Computed values

According to PBE+D3(BJ), trigonal MgZn₃S₂Te₂ (space group P3m1) (remark: without LO-TO splitting) has a top zone-centre optical mode of 354 1/cm. According to MACE-MPA-0 (machine-learned potential), hexagonal Co₂RuCu (space group P-6m2) has an elastic modulus C44 of 71.97 GPa, a Poisson's ratio ν_H in the Hill approximation of 0.295, a v_L (polycrystal) of 5.575 km s⁻¹, a shear sound speed (polycrystalline) of 3.004 km s⁻¹ and a Debye temperature (elastic) of 435.3 K. At the RPBE+D3 level, In2AsSb (space group P-4m2) shows a lowest zone-center optical phonon frequency (negative if imaginary) of 40.91 1/cm. At the PBEsol level, Ba2NbZrO6 (space group P4/mmm) (-4.5% biaxial strain in the (100) plane) shows a c-axis lattice parameter of 7.913 angstrom, a volumetric mass density of 6.929 g/cm^3, an average nearest-neighbour interatomic distance of 2.155 angstrom, a minimum distance from Zr to its nearest neighbors of 1.974 angstrom, a longest Zr bond length in the first coordination shell of 2.128 angstrom and a strain perpendicular to the (100) plane of 2.950 %. At the WC level, marcasite-type FeSe₂ ((010) plane strained biaxially by -1%) shows a strain energy of 3.442 meV per atom and a mean in-plane normal stress in the tension-positive convention of -3.432 GPa. According to PET-OMat-S (machine-learned potential), rhombohedral ordered MnS₀.₅Te₀.₅ (space group R-3m) (remark: not the ground state) has a lowest zone-center optical phonon frequency (negative if imaginary) of 92.59 1/cm. According to GW (G0W0@PBE), rocksalt KBr has a calculated band gap of 7.0 eV. Experimentally, it has a band gap of 7.4 eV. At the HSE06@PBE level, a two-dimensional crystal of WS₂ (in-plane uniaxial ε = +3.2%, ⊥ shortest lattice translation, other dimensions kept constant) shows an ionisation energy of 5.9 eV. At the Stillinger-Weber (force field) level, rhombohedral Cd₅Hg₃S₇Se (space group R3m) (+3% [0001] uniaxial strain) shows a strain energy of 6.677 meV per atom and a uniaxial stress σ (positive in tension) of 2.838 GPa. According to GFN1-xTB (tight binding), orthorhombic CoNi₃Si₄ (space group Pmc2₁) (remark: doubtful: it relaxed to a cell whose proportions differ from the given one's by over 8%) has a volume per atom of 13 Å³/atom. At the PBEsol+U level, cubic CaTiO3 (space group Pm-3m) (at 8 GPa) shows a volume per atom of 11 Å³/atom. When CaTiO3 (Pnma) at ambient pressure is measured, the volume is 11.18 Å³/atom (diffraction). At the HSE06@PBE level, monoclinic Hf₂ZrGeO₈ (space group P2/m) (-1.5% biaxial strain in (001), no Poisson relaxation) shows a calculated minimum direct energy gap of 4.607 eV. At the PBE level, monoclinic ordered Sn₀.₅Ge₀.₂₅Si₀.₂₅ (space group Cm) shows a volume per atom of 29 Å³/atom. At the PET-OMAD-S (machine-learned potential) level, zinc-blende CdS (space group F-43m) shows a v_L (polycrystal) of 4.121 km s⁻¹, a shear sound speed (polycrystalline) of 1.855 km s⁻¹ and a Debye temperature (elastic) of 213.7 K. As measured, CdS (P63mc) has a Debye temperature of 219 K. As measured, CdS (hexagonal, point group 6mm, P63mc) has a transverse speed of sound of 1800 m/s (single crystal, shear mode). As measured, CdS (wurtzite, P63mc) has a longitudinal speed of sound of 4.24 km/s. At the LDA level, orthorhombic perovskite MgGeO₃ (+1% biaxial strain in (001), no Poisson relaxation) (remark: doubtful) shows an orientationally averaged effective hole mass (harmonic average) of 1.625 m_0. At the HSE06@PBE level, trigonal KLiNb₂Se₄ (space group P-3m1) (+3% [11-20] uniaxial strain) shows a calculated band gap of 1.0 eV.